intermetallic LaAgGa3 [No. 119] by PBE+D3 → formation energy per atom -0.58 eV/atom
SnSi2Ge3 [Cc] by MACE-MPA-0 (machine-learned potential) → formation energy per atom 0.06 eV/atom
Zn2PbP2 (zinc lead phosphide) [No. 115] by PBE → formation energy per atom 0.09 eV/atom
PtSi (platinum silicide) [No. 216] by r2SCAN → formation energy per atom -0.42 eV/atom [experiment: PtSi (Pnma): formation enthalpy -0.62 eV/atom (298.15 K)]
Ca2TiNbO6 (calcium titanium niobium oxide) [No. 25] by PBEsol → formation energy per atom -3.04 eV/atom
TmTb2Co7B2 (thulium terbium cobalt boride) [No. 194] by PBE → formation energy per atom -0.35 eV/atom
Ag3Al [I4/mmm] by SevenNet-l3i5 (machine-learned potential) → formation energy per atom -0.07 eV/atom
CoAg2Al3 [P3m1] by MACE-MPA-0 (machine-learned potential) → formation energy per atom -0.13 eV/atom